Task: estimate the PBEsol result for an As-for-W substitution in D019 WCo3 (1-in-6 replacement).
Answer: a 5.035 Å, c 4.038 Å, doped-site bond distance d_avg, averaged over the 12 nearest neighbours 2.513 Å and volume change per atom -0.583 %

Task: estimate the r2SCAN result for a Zr-for-La substitution in Na2LaBiTe4 (P2/m) (1-in-4 replacement).
Answer: a 7.861 Å, length of lattice vector b 4.522 Å, c 7.954 Å, doped-site bond distance d_avg, averaged over the 6 nearest neighbours 2.999 Å and volume change per atom -1.890 %

As measured, TiN (cubic (fcc), Fm-3m) has a density of 5.4 g/cm³.
Q: What does r2SCAN give for titanium nitride (Pm-3m)?
A: The a is 4.116 Å, the crystal density is 4.421 g/cm³, the mean nearest-neighbour distance is 2.058 Å and the average distance from Ti to its 4 nearest neighbors is 2.058 Å.

Task: estimate the r2SCAN result for Sr2CaCu2 (P4/mbm).
Answer: a 8.117 Å and c 4.556 Å

Q: What does HSE06 give for a W-for-Al substitution in chalcopyrite silver aluminium sulfide (1-in-10 replacement)?
A: The a is 5.738 Å, the c is 10.47 Å, the doped-site bond distance d_avg, averaged over the 4 nearest neighbours is 2.321 Å and the volume change per atom is 0.633 %.

Q: What does r2SCAN give for KLiS (P6_3/mmc)?
A: The a is 4.195 Å and the c is 8.953 Å.

Q: What does r2SCAN give for Mg3Zr2 (R-3m)?
A: The a is 3.227 Å and the c is 38.81 Å.

Q: What does r2SCAN give for Ti substituting for Nb in TaNb (Fd-3m) (1 in 16)?
A: The a is 6.606 Å, the doped-site bond distance d_avg, averaged over the 8 nearest neighbours is 2.870 Å and the volume change per atom is -0.234 %.

Q: What does r2SCAN give for a Na-for-Ca substitution in CaPtAl2 (R3m) (1-in-8 replacement)?
A: The a is 4.317 Å, the c is 15.92 Å, the doped-site bond distance d_avg, averaged over the 11 nearest neighbours is 3.263 Å and the volume change per atom is -0.139 %.

Task: estimate the r2SCAN result for a Pd-for-Pt substitution in Pt2Sn (I4/mmm) (1-in-16 replacement).
Answer: a 3.960 Å, c 7.371 Å, doped-site bond distance d_avg, averaged over the 8 nearest neighbours 2.755 Å and volume change per atom -0.023 %

Experimentally, TiCo2Al (Fm-3m) has a = 5.849 Å.
Q: What does PBEsol give for Heusler TiCo2Al (Fm-3m)?
A: The a is 5.758 Å, the crystal density is 6.705 g/cm³, the mean nearest-neighbour distance is 2.493 Å and the average distance from Ti to its 8 nearest neighbors is 2.493 Å.

Task: estimate the PBEsol result for a Lu-for-Y substitution in YCu2O4 (I4_1/a) (1-in-4 replacement).
Answer: a 5.594 Å, c 9.509 Å, doped-site bond distance d_avg, averaged over the 8 nearest neighbours 2.325 Å and volume change per atom -0.698 %